r2SCAN+rVV10 gives SrSn₂Cl₆ in Amm2 an E_form of -1.78 eV atom⁻¹. r2SCAN+U+rVV10 gives SrCrTeO6 in P-421m an E_form of -1.89 eV atom⁻¹. r2SCAN predicts that CsCuF6 in P42/mcm has an E_form of -1.62 eV atom⁻¹. PBEsol predicts that Rb2Zn3Ga3As6 in R32 has an E_form of -0.32 eV atom⁻¹. r2SCAN predicts that Bi2WO6 in Aea2 has an E_form of -1.84 eV atom⁻¹. Experiment gives Bi2WO6 (Pca21) a formation enthalpy of -1441 kJ/mol (oxide-melt solution calorimetry). r2SCAN+U predicts that Ba₂MnFeO₆ in Cc has an E_form of -2.34 eV atom⁻¹. r2SCAN predicts that Fe₅Co₇Si₈ in Pm has an E_form of -0.35 eV atom⁻¹. r2SCAN predicts that Li₂MnOS in Pmma has an E_form of -1.66 eV atom⁻¹.